[DFT (LDA)] MnBaSb2 in I4/mmm, no. 139, +1% biaxial strain in the (001) plane: net magnetization = 0.00 Bohr magnetons per atom
[DFT (r2SCAN)] VHfO4 in P-4m2, no. 115: net magnetization = 0.17 Bohr magnetons per atom
[DFT (PBE)] NiIrGe4 in I4/mcm, no. 140: net magnetization = 0.00 Bohr magnetons per atom
[optB86b-vdW] perovskite-type Mn4C in Pm-3m (remark: doubtful): net magnetization = 0.02 Bohr magnetons per atom
[DFT (LDA)] MoVSe4 in P-6m2, no. 187: net magnetization = 0.10 Bohr magnetons per atom
[DFT (PBEsol)] PdPtFeMn in Pmmm, no. 47, on the lattice of MnFePtNi: net magnetization = 0.00 Bohr magnetons per atom
[PBE+D3(BJ)] Sn3VS8 in P2/m, no. 10, -2.4% uniaxial strain along [010], other dimensions held: net magnetization = 0.06 Bohr magnetons per atom
[DFT (r2SCAN)] Ni in Fm-3m: net magnetization = 0.72 Bohr magnetons per atom; vs lab value: saturation moment per atom = 0.6 μB (fcc)
[DFT (LDA)] YDy in Pm-3m, no. 221 (remark: not the ground state): net magnetization = 2.44 Bohr magnetons per atom
[LDA (VWN)] RuFe in Cmmm, at 16 GPa: net magnetization = 1.40 Bohr magnetons per atom
[DFT (PBE)] FeCoPdNi in Pmmm, -3% uniaxial strain along [100]: net magnetization = 1.38 Bohr magnetons per atom; vs lab value: unstrained Fe0.25Co0.25Ni0.25Pd0.25 (alloy, Fm-3m): saturation moment per atom = 1.478 μB (magnetization isotherm at 50 K)
[optB88-vdW] VPtSe4 in C2/m: net magnetization = 0.20 Bohr magnetons per atom
[PW91] Bi2GdO4Br in P4/mmm, no. 123: net magnetization = 0.88 Bohr magnetons per atom
[PBE0] MnSiN2 in Pna2_1, no. 33, +1% biaxial strain in the (010) plane: net magnetization = 0.00 Bohr magnetons per atom
[LDA (VWN)] Mn2AgZn in P4/mmm (remark: not the ground state): net magnetization = 1.72 Bohr magnetons per atom
[DFT (PBEsol)] MnCrY2O6 in P-6m2, no. 187: net magnetization = 0.70 Bohr magnetons per atom
[DFT (r2SCAN)] Cu3Sr2O4Cl2 in I4/mmm, no. 139, on the lattice of Sr2Cu3O4Br2 (remark: doubtful): net magnetization = 0.10 Bohr magnetons per atom
[DFT (PBE)] AlFeCo2 in Fm-3m, no. 225: net magnetization = 1.25 Bohr magnetons per atom; vs lab value: saturation moment per atom = 1.323 μB (L2_1 Heusler, partly disordered, SQUID magnetometry)
[r2SCAN+rVV10] CrN in I4/mmm, +2% uniaxial strain along [001]: net magnetization = 0.00 Bohr magnetons per atom
[DFT (PBE)] FePtPdNi in Pmmm, -3.6% biaxial strain in the (001) plane, other dimensions held: net magnetization = 1.13 Bohr magnetons per atom
[r2SCAN+rVV10] MoTiS3Te in P3m1, no. 156: net magnetization = 0.12 Bohr magnetons per atom
[DFT (PBEsol)] NiPdFe2 in P3m1, no. 156, at 15 GPa (remark: doubtful: a reported test of magnetic order or of stability may not show what is said of it): net magnetization = 0.28 Bohr magnetons per atom
[DFT (PBEsol)] Fe3Co4Ni2Si3 in P-3m1: net magnetization = 1.12 Bohr magnetons per atom
[SCAN] Ni7Ru2Fe2Mn in Pmmm, no. 47: net magnetization = 1.33 Bohr magnetons per atom
[revPBE] In2FeLa in Cmmm, no. 65: net magnetization = 0.61 Bohr magnetons per atom
[DFT (r2SCAN)] CoCr3Zn2O8 in C2/m, no. 12: net magnetization = 0.21 Bohr magnetons per atom
[optB86b-vdW] Sr2NbRuO6 in I4/m: net magnetization = 0.10 Bohr magnetons per atom
[DFT (PBEsol)] VHf2N3 in I4/mmm, no. 139, on the lattice of Hf2ZrN3: net magnetization = 0.27 Bohr magnetons per atom
[DFT (PBEsol)] Mn3AsC in Pm-3m, no. 221 (remark: not the ground state): net magnetization = 0.61 Bohr magnetons per atom
[DFT (PBE)] Cu2PtRh in P4/mmm, no. 123, on the lattice of RhPtAl2: net magnetization = 0.18 Bohr magnetons per atom
[vdW-DF-C09] H12CuSnN2O6 in P-1, no. 2: net magnetization = 0.05 Bohr magnetons per atom
[PBE+U] Gd2Au2Al6Si3 in I4mm: net magnetization = 1.12 Bohr magnetons per atom